Calculated properties

Compound	Space group	Case	Theory	Result	observed
cubic OSY₂Zr₆	Fm3̄m	constrained to the Sc₂Zr₆SO lattice	r²SCAN	density of states within about 0.2 eV of the Fermi energy 0.595 states/eV per atom	-
tetragonal Pt₂SnU₂	P4/mbm	-	DFT-LDA	density of states within about 0.2 eV of the Fermi energy 2.864 states/eV per atom; degree of spin polarisation around E_F 75.31 %; largest on-site spin moment 1.600 μ_B	-
Pd4SiGe3	Pmm2	-	GGA-PBEsol	density of states within about 0.2 eV of the Fermi energy 0.744 states/eV per atom	-
tetragonal AlMn	P4/mmm	-1.5% strain applied along the [001] axis	r²SCAN	density of states within about 0.2 eV of the Fermi energy 0.517 states/eV per atom; mean Fermi speed 5.073 10⁵ m/s; degree of spin polarisation around E_F -46.86 %; largest on-site spin moment 2.770 μ_B; strain energy per atom 0.364 meV per atom; σ (uniaxial, tension positive) -1.220 GPa	unstrained AlMn (τ, P4/mmm): ordered moment 1.94 μB (for Mn)
tetragonal Pd₂PtW	I4/mmm	-	MS-B86bl	density of states within about 0.2 eV of the Fermi energy 0.552 states/eV per atom; mean Fermi speed 4.796 10⁵ m/s	-
cubic Fe₃Ge	Pm3̄m	+1% strain applied along the [001] axis	PBEsol+SOC	density of states within about 0.2 eV of the Fermi energy 0.775 states/eV per atom; largest on-site spin moment 2.126 μ_B; maximum on-site orbital magnetic moment (absolute value) 0.062 μ_B	unstrained Fe3Ge (Pm-3m): ordered moment 2.2 μB (for Fe, by magnetisation measurements)
cubic LiS	Fm3̄m	-	r²SCAN	density of states within about 0.2 eV of the Fermi energy 0.918 states/eV per atom; mean Fermi speed 4.371 10⁵ m/s; relative energy vs. the P63/mmc polymorph 480.9 meV per atom	-
hexagonal CuNiPdSi₃Y₃	P6̄	(0001)-plane biaxial strain: +1.2%	r²SCAN	density of states within about 0.2 eV of the Fermi energy 0.288 states/eV per atom; strain energy per atom 2.331 meV per atom; average in-plane stress (tensile positive) 1.804 GPa	-
monoclinic Ge₃Mo₂Si₃Ti	C2	+2.4% strain applied along the [010] axis	mBEEF	density of states within about 0.2 eV of the Fermi energy 0.349 states/eV per atom	-
rhombohedral O₆Sc₃V	R3	-	r²SCAN	density of states within about 0.2 eV of the Fermi energy 0.645 states/eV per atom; degree of spin polarisation around E_F 100 %; largest on-site spin moment 1.811 μ_B	-
monoclinic HfNbSe₂Te₂	C2/m	(100)-plane biaxial strain: -0.5%	r2SCAN+rVV10	density of states within about 0.2 eV of the Fermi energy 0.461 states/eV per atom; strain energy per atom 0.548 meV per atom; average in-plane stress (tensile positive) -0.590 GPa	-
tetragonal Co₂Cu₂MoZr₃	P4mm	-	PBEsol+SOC	density of states within about 0.2 eV of the Fermi energy 0.680 states/eV per atom	-
monoclinic AuPtSe₂	P2/m	-	DFT-LDA	density of states within about 0.2 eV of the Fermi energy 0.272 states/eV per atom	-
tetragonal FeO₆Sr₂Ta	P4/mmm	(001)-plane biaxial strain: +2%	vdW-DF-cx	density of states within about 0.2 eV of the Fermi energy 0.298 states/eV per atom; degree of spin polarisation around E_F -43.83 %; largest on-site spin moment 3.182 μ_B	-
trigonal S₂Se₄Ta₂Ti	P3m1	-	DFT-LDA	density of states within about 0.2 eV of the Fermi energy 0.728 states/eV per atom	-
In3Te4	R-3m	+3% uniaxial strain along [0001]	r²SCAN	density of states within about 0.2 eV of the Fermi energy 0.189 states/eV per atom	-